{"compound": "CuO", "space_group": "P42/mmc", "method": "r2SCAN meta-GGA", "resistivity from phonons at 300 K (in the basal plane) [μΩ cm]": 47.77, "resistivity from phonons at 300 K (along c) [μΩ cm]": 23.99, "electron-phonon coupling constant λ": 0.464, "electrons' mean free path at 300 K [nm]": 3.506}
{"compound": "α-Ti", "space_group": "P63/mmc", "system": "+2% uniaxial strain along [0001], other dimensions held", "lab value": "unstrained Ti (P63/mmc): resistivity = 48 μΩ cm (single crystal, along c, 273 K), electron–phonon coupling constant = 0.38 (empirical, from tunnelling, Tc and specific heat); unstrained Ti (hexagonal, P63/mmc): resistivity = 45.4 μΩ cm (single crystal, in the basal plane, 298 K)", "method": "DFT (PBEsol)", "resistivity from phonons at 300 K (in the basal plane) [μΩ cm]": 48.86, "resistivity from phonons at 300 K (along c) [μΩ cm]": 45.85, "electron-phonon coupling constant λ": 0.548, "electrons' mean free path at 300 K [nm]": 2.756}